With PBE+D3(BJ), we obtain for a sheet of PtS2 (two layers, parallel, S over S) a calculated Eg^dir of 1.493 eV.

With PET-OMAD-S (machine-learned potential), we obtain for hexagonal ordered Mo0.5W0.5Re3 (P-6m2) (1 + 1 superlattice) a bulk modulus B of 314 GPa.

Calculations on hexagonal SrGe2 (P6/mmm) with PET-OMAD-S (machine-learned potential) yield an E_form of -0.50 eV atom⁻¹.

Calculations on trigonal CdMgZn2S4 (P3m1) with PBE+D3(BJ) yield a direction-averaged hole mass mh (harmonic mean) of 0.541 mₑ.

With DFT (PBEsol), we obtain for tetragonal Y2TaNbO8 (P-4m2) (1 + 1 superlattice) a me* of 0.46 mₑ.

With DFT (PBEsol), we obtain for monoclinic TaVNb2C2N2 (Pm) (2 + 2 superlattice) a Ta–neighbour distance averaged over the 6 closest atoms of 2.207 Å and a V–neighbour distance averaged over the 6 closest atoms of 2.145 Å.

Calculations on tetragonal MnCrRhCo (P4/mmm) (2 + 2 superlattice) with DFT-LDA yield a N(E) within ~0.4 eV of EF of 1.129 states/eV per atom, a spin polarization near EF of 44.96 % and a maximum local spin moment of 3.025 μB.

Calculations on monoclinic GaAlS3 (Cc) with WC yield a direction-averaged hole mass mh (harmonic mean) of 1.538 mₑ.

Calculations on tetragonal SnPbSeS (P4/mmm) with DFT (PBE) yield a mean atomic volume of 27.4 Å³/atom.

With rSCAN, we obtain for a sheet of Cd2AsI (two layers, parallel, I over As) an ionization potential (IP) of 4.40 eV.

Calculations on a sheet of TlGaSeTe with PBE+D3(BJ) (remark: doubtful) yield an electron work function of 4.58 eV.

Calculations on orthorhombic AlGaPAs (Pmm2) (3 + 3 superlattice) with HSE06@PBE yield a calculated electronic band gap of 1.84 eV.

Calculations on wurtzite CdTe (P63mc) with GLLB-SC yield a calculated electronic band gap of 1.27 eV. In experiments on CdTe (P63mc), the band gap is 1.47 eV (film, UV-Vis absorption).

Calculations on cubic Na2Zn3Te4 (P-43m) with HSE06@PBE yield a calculated electronic band gap of 1.91 eV.

With PET-MAD-S 1.6 (machine-learned potential), we obtain for PdAuCu2Sn4 (P2/m) (1 + 1 superlattice) a mean atomic volume of 20.2 Å³/atom.

Calculations on orthorhombic VGeSi (F222) with DFT (r2SCAN) yield a N(E) within ~0.4 eV of EF of 0.493 states/eV per atom.

With DFT (PBE), we obtain for tetragonal CoNiSi2Ge2 (P4/mmm) (2 + 2 superlattice) an E_form of -0.29 eV atom⁻¹.

With PBE0, we obtain for trigonal ZrSnSe2S2 (P3m1) (4 + 4 superlattice) a calculated electronic band gap of 1.55 eV.

Calculations on trigonal ZnPbHg2S2Te2 (P3m1) (1 + 1 superlattice) with B3PW91 yield a calculated electronic band gap of 0.99 eV.

Calculations on Cd2ZnHgS2Se2 (Pm) (2 + 2 superlattice) with DFT (PBE) yield a Hg–neighbour distance averaged over the 4 closest atoms of 2.650 Å and a Zn–neighbour distance averaged over the 4 closest atoms of 2.454 Å.

Calculations on monoclinic CsKPtC2 (P2/m) (1 + 1 superlattice) with PET-OMAD-S (machine-learned potential) yield an E_form of -0.02 eV atom⁻¹.

Calculations on tetragonal Pt2NiPdSi2 (P-4m2) (1 + 1 superlattice) with DFT (PBEsol) yield an E_form of -0.64 eV atom⁻¹.

With MACE-MPA-0 (machine-learned potential), we obtain for orthorhombic Ti2TaNbCu2Ru2 (Pmm2) (2 + 2 superlattice) a mean atomic volume of 15.0 Å³/atom.

Calculations on a sheet of ZrTe2 (two layers, turned 180°, Te over Te) with PBE+D3(BJ) yield a calculated electronic band gap of 0.00 eV.

With DFT (PBEsol), we obtain for RbYF4 (R-3m) an a-axis length of 3.991 Å, a lattice constant c of 21.78 Å, a crystallographic density Dx of 4.151 g/cm^3, a mean nearest-neighbor separation of 2.308 Å and a Rb–neighbour distance averaged over the 6 closest atoms of 2.745 Å.

Calculations on A15 Nb3Ir with DFT (PBE) yield a crystallographic density Dx of 11.35 g/cm^3, a mean nearest-neighbor separation of 2.659 Å, an a-axis length of 5.165 Å and an Ir–neighbour distance averaged over the 12 closest atoms of 2.887 Å. Experiment gives it a density of 11.52 g/cm³ and a = 5.139 Å (A15).

Calculations on a sheet of WSe2 (two layers, parallel, Se over W) with rev-vdW-DF2 yield an ionization potential (IP) of 5.26 eV.

Calculations on monoclinic V2TaTiC4 (P2/c) (2 + 2 superlattice) with SevenNet-l3i5 (machine-learned potential) yield a shear modulus (VRH average) of 160.0 GPa, an isotropic Young's modulus in the Voigt–Reuss–Hill (VRH) scheme of 404.8 GPa, a Poisson's ratio (Hill) of 0.265, a polycrystalline longitudinal elastic wave velocity vl of 7.934 km s⁻¹, a S-wave velocity of the polycrystalline material of 4.485 km s⁻¹ and a Debye temperature from elastic constants of 692.0 K.

With DFT-LDA, we obtain for MnCoPtNi (Pmmm) a total magnetic moment per atom of 1.20 Bohr magnetons per atom.

Calculations on a sheet of Bi2Te2S (two layers, turned 180°, Te over S) with r2SCAN+D3(BJ) yield an ionization potential (IP) of 5.42 eV.

Calculations on a sheet of BiSbSe3 (two layers, turned 180°, Se over Se) with PBEsol+D3 yield a calculated electronic band gap of 0.53 eV.

Calculations on a sheet of SnS2 with PBEsol+D3(BJ) yield an ionization potential (IP) of 7.08 eV.